First-principles data

compound; symmetry; theory; remark; ω_max(Γ) [cm-1]; measured
CeNiAs; P63/mmc, #194; DFT-PBEsol; without LO-TO splitting; 273; -
PtCdPb; F-43m, #216; MACE-MPA-0 (machine-learned potential); without LO-TO splitting; 98; -
Fe2CoNiB2; Fmm2; PET-OMat-S (machine-learned potential); without LO-TO splitting; 530; -
TiMoN2; P-6m2, #187; MACE-MPA-0 (machine-learned potential); without LO-TO splitting; 514; -
BiSbSe2Te; R-3m, #166; SevenNet-0+D3(BJ) (machine-learned potential); without LO-TO splitting; 174; BiSbSe2Te (alloy, R-3m): highest zone-centre phonon = 186.6 cm⁻¹ (5 K, Raman)
TiIrO4; Cmmm, #65; DFT-PBEsol; without LO-TO splitting; 773; -
MgSn5O6; Cm; PBE+D3(BJ); without LO-TO splitting; 561; -
MgZnCl4; C2/m; PET-OMat-S+D3(BJ) (machine-learned potential); without LO-TO splitting; 356; -
Cu2InGaO4; P-3m1; DFT-PBE; without LO-TO splitting; 692; -
NiCo2SiGe; P-6m2, #187; PET-OMat-S (machine-learned potential); without LO-TO splitting; 457; -
Pb5SeTe4; C2/m; DFT-PBE; without LO-TO splitting; 109; -
ordered NbAs1.5P0.5; C2/m, #12; MACE-MPA-0 (machine-learned potential); without LO-TO splitting; 307; -
SnBiSbTe4; R3m, #160; DFT (LDA); without LO-TO splitting; 160; -
NaTlGeF6; F-43m; DFT-PBEsol; without LO-TO splitting; 609; -
ordered In0.8Ga0.2Sb; I-4m2, #119; MACE-MPA-0 (machine-learned potential); without LO-TO splitting; 186; -
SnZnSe2; R3m; PBEsol+D3; without LO-TO splitting; 252; -
Pd6GeSi2; P-62m; DFT-PBEsol; without LO-TO splitting; 353; -
ordered Sc0.6In0.4N; C2/m, #12; PET-MAD-S 1.6 (machine-learned potential); without LO-TO splitting; 615; -
Hf2Zr2CN3; P-3m1, #164; MACE-MPA-0 (machine-learned potential); without LO-TO splitting; 614; -
ordered Hf0.5Ti0.5S2; Pc, #7; PET-OMAD-S (machine-learned potential); without LO-TO splitting; 398; -
Co6Cu; R-3m; SevenNet-l3i5 (machine-learned potential); without LO-TO splitting; 282; -
Zn5S2Se2Te; R3m; MACE-MPA-0 (machine-learned potential); without LO-TO splitting; 293; -
Ge3C; P-6m2; PET-OMat-S (machine-learned potential); without LO-TO splitting; 730; -
V2CO; R-3m; PET-OMat-S (machine-learned potential); without LO-TO splitting; 576; -
PdNi4; R-3m; MACE-MPA-0 (machine-learned potential); without LO-TO splitting; 268; -
In2AlPSb2; P3m1, #156; DFT-PBEsol; without LO-TO splitting; 317; -
RuCuAl2; P4/mmm, #123; PET-OMAD-S (machine-learned potential); without LO-TO splitting; 407; -
TlInP2; R3m, #160; DFT-PBE; without LO-TO splitting; 298; -
MnSiSb2; P3m1; MACE-MPA-0 (machine-learned potential); "doubtful: it relaxed to a cell whose proportions differ from the given one's by over 8%; without LO-TO splitting"; 310; -
ordered W0.5Mo0.5N; P3m1, #156; PET-MAD-S 1.6 (machine-learned potential); without LO-TO splitting; 728; -
BiSbSTe2; Pm, #6; PET-OMat-S (machine-learned potential); without LO-TO splitting; 228; -
BiSbTe3; P2/m, #10; PET-OMat-S+D3(BJ) (machine-learned potential); without LO-TO splitting; 153; BiSbTe3 (alloy, R-3m): highest zone-centre phonon = 155.5 cm⁻¹ (Raman)